Simulation summary

At the DFT (PBEsol) level, rhombohedral ordered Mg$_{0.75}$Hg$_{0.25}$Te [R3m, No. 160] shows a density ρ of 4.827 g/cm^3, an average nearest-neighbour interatomic distance of 2.793 angstrom, an a of 4.579 angstrom, a cell length c of 44.56 angstrom and an average distance from the Mg site to its 4 nearest neighbors of 2.791 angstrom.
According to WC, cubic manganomanganic oxide [Fd$\bar{3}$m, No. 227] (8 GPa) (remark: doubtful) has a DOS within ~0.4 eV of E$_{F}$ of 0.645 states/eV per atom and a spin polarisation of the electronic states near the Fermi level of 42.71 %.
According to DFT (PBEsol), monoclinic Mg$_{6}$ZnO$_{7}$ [C2/m, No. 12] has an atomic volume of 9 Å³/atom.
According to DFT (PBE), hexagonal La$_{4}$TiCAs$_{4}$ [P$\bar{6}$m2, No. 187] (6 GPa) (remark: doubtful) has a DOS within ~0.2 eV of E$_{F}$ of 0.314 states/eV per atom.
At the PET-OMat-S (machine-learned potential) level, orthorhombic Nb$_{7}$MoN$_{8}$ [Pmm2, No. 25] (+1.6% biaxial (010) strain at constant perpendicular cell length) shows an E(ε) − E(0) of 12.69 meV per atom and an average in-plane stress (tensile positive) of 11.42 GPa.
According to WC, orthorhombic PtPdNiSi$_{6}$ [Imm2, No. 44] has a DOS within ~0.2 eV of E$_{F}$ of 0.290 states/eV per atom.
At the rVV10 level, α-tin(II) oxide ((001) biaxial strain, ε = +2%) shows an E(ε) − E(0) of 6.840 meV per atom and an average in-plane stress (tensile positive) of 2.847 GPa.
According to GFN1-xTB (tight binding), anatase TiO2 [I41/amd] (+3% biaxial strain in the (001) plane) (remark: without LO-TO splitting) has a top zone-centre optical mode of 478 cm^-1. In experiments on unstrained TiO2 (anatase, I41/amd), the highest zone-centre phonon is 639 cm⁻¹ (powder, Raman).
According to MACE-MPA-0 (machine-learned potential), SnReS3Se [P3m1] (remark: doubtful: it includes the strain energy of another functional's geometry) has a ΔH$_{f}$ of -0.1 eV/atom.
According to SevenNet-0 (machine-learned potential), tetragonal Th$_{2}$BiPTe$_{2}$ [P$\bar{4}$m2, No. 115] has a Voigt–Reuss–Hill shear modulus of 21.41 GPa, a polycrystalline Young's modulus (Hill) of 58.36 GPa, an elastic stiffness coefficient c$_{11}$ of 91.28 GPa, an elastic stiffness coefficient c$_{12}$ of 64.07 GPa, an elastic stiffness coefficient c$_{13}$ of 55.37 GPa and an elastic stiffness coefficient c$_{33}$ of 105.9 GPa.
According to PBE+U, monoclinic MgVF$_{5}$ [C2/c, No. 15] has a largest local magnetic moment (spin contribution) of 1.900 μB.
According to PBE+D3(BJ), trigonal niobium(IV) sulfide [P$\bar{3}$m1, No. 164] has an a of 3.317 angstrom, a cell length c of 5.721 angstrom, a density ρ of 4.784 g/cm^3, an average nearest-neighbour interatomic distance of 2.467 angstrom, a minimum first-shell distance around Nb of 2.467 angstrom and a d$_{max}$ from Nb to its first coordination shell of 2.467 angstrom. Experiment gives NbS2 (P-3m1) a = 3.42, c = 5.938 Å (film, 293 K, synchrotron powder XRD). Experiment gives NbS2 (rhombohedral, R3m) a density of 4.4 g/cm³ (298 K).
At the PET-OMat-S (machine-learned potential) level, monoclinic ordered Ga$_{0.5}$Al$_{0.5}$N [Cm, No. 8] ((100) biaxial strain, ε = -1%) shows an E(ε) − E(0) of 2.556 meV per atom and an average in-plane stress (tensile positive) of -3.721 GPa.
According to PBE+D3(BJ), MoReS3Se [P3m1] has an a of 3.212 angstrom, a cell length c of 12.01 angstrom, a density ρ of 7.078 g/cm^3 and an average nearest-neighbour interatomic distance of 2.417 angstrom.
At the GFN1-xTB (tight binding) level, indium monophosphide (under uniaxial strain of -0.5% in the [110] direction) shows an E(ε) − E(0) of 0.142 meV per atom and an axial stress under uniaxial loading (tensile positive) of -0.359 GPa.
At the optB88-vdW level, NbSiC2 [P3m1] (P3m1 order with 25% unlike pairs) (remark: doubtful: it includes the strain energy of another functional's geometry) shows a ΔH$_{f}$ of 0.0 eV/atom.
At the RPBE level, a free-standing 2D crystal of In$_{2}$SbI shows a theoretical smallest direct gap of 1.160 eV.
According to SevenNet-0 (machine-learned potential), MgAu2 [Fd-3m] (remark: without LO-TO splitting) has a top zone-centre optical mode of 224 cm^-1.
At the PET-OMat-S (machine-learned potential) level, rock-salt NaBr [Fm-3m] (+4.5% biaxial strain in the (001) plane, other dimensions held) (remark: without LO-TO splitting) shows a top zone-centre optical mode of 124 cm^-1. As measured, NaBr (Fm-3m) has a highest zone-centre phonon of 135 cm⁻¹ (film, far-infrared transmission).
According to DFT (PBEsol), tetragonal ordered Hf$_{0.5}$Zr$_{0.5}$O$_{2}$ [P$\bar{4}$m2, No. 115] (12 GPa) has an a of 3.518 angstrom, a cell length c of 5.028 angstrom, a density ρ of 8.903 g/cm^3, an average nearest-neighbour interatomic distance of 2.065 angstrom, a minimum first-shell distance around O of 2.059 angstrom and a d$_{max}$ from O to its first coordination shell of 2.070 angstrom.
According to DFT (PBEsol), a free-standing 2D crystal of ordered As$_{2}$Se$_{1.5}$S$_{1.5}$ (uniaxial Δa/a$_{0}$ = +2%, with a the shortest lattice vector) (remark: doubtful: it relaxed to a cell whose proportions differ from the given one's by over 8%) has a conduction-band effective mass of 0.92 mₑ.
At the PBE+D3(BJ) level, orthorhombic antimony selenide iodide [Pnma, No. 62] (under uniaxial strain of +0.5% in the [100] direction) shows a d$_{max}$ from I to its first coordination shell of 3.151 angstrom and a strain averaged over the two transverse directions of -0.123 %.
According to PW91, rhombohedral CoCu [R$\bar{3}$m, No. 166] has a theoretical electronic band gap of 0.0 eV.
At the DFT (PBE) level, a free-standing 2D crystal of zirconium(IV) telluride (under an in-plane biaxial strain of +6%) shows an average nearest-neighbour interatomic distance of 2.959 angstrom, a separation of the outermost nuclei along the surface normal of 3.364 angstrom, a minimum first-shell distance around Zr of 2.959 angstrom and a d$_{max}$ from Zr to its first coordination shell of 2.959 angstrom.
According to GFN1-xTB (tight binding), orthorhombic Ga$_{2}$AlAs$_{3}$ [C222$_{1}$, No. 20] has a Voigt–Reuss–Hill shear modulus of 28.60 GPa, a polycrystalline Young's modulus (Hill) of 73.89 GPa, a maximum phonon frequency at Γ (simulation cell) of 332.5 cm^-1, a total energy with respect to the I$\bar{4}$m2-ordered phase of -4.836 meV per atom, a Poisson's ratio ν$_{H}$ in the Hill approximation of 0.292 and an empirically predicted hardness H$_{V}$ of 4.319 GPa.
According to PET-OMat-S (machine-learned potential), tetragonal CoAgAl$_{2}$ [P4/mmm, No. 123] has an elastic stiffness coefficient c$_{44}$ of 61.76 GPa.
At the DFT (PBEsol) level, orthorhombic AgCu$_{4}$NiSn$_{2}$ [Amm2, No. 38] ((100) biaxial strain, ε = -0.5%) shows an atomic volume of 14 Å³/atom.
According to PW91, hexagonal PbGe [P6$_{3}$mc, No. 186] has a ΔH$_{f}$ of 0.3 eV/atom.
At the hybrid DFT (HSE06) level, tetragonal Bi$_{2}$CdS$_{4}$ [I$\bar{4}$2d, No. 122] (8 GPa) shows a theoretical smallest direct gap of 1.897 eV.
According to DFT (PBEsol), HfWTi2O8 [Cmmm] (-2% uniaxial strain along [100]) (remark: doubtful) has an atomic volume of 11 Å³/atom.
At the DFT (PBE) level, Co3SeSn2S [R3m] shows a DOS within ~0.2 eV of E$_{F}$ of 0.480 states/eV per atom, a spin polarisation of the electronic states near the Fermi level of 59.23 % and a largest local magnetic moment (spin contribution) of 0.349 μB.
At the DFT (LDA) level, CaFCl [P4/nmm] (-0.75% biaxial strain in the (001) plane) shows a conduction-band effective mass of 0.59 mₑ.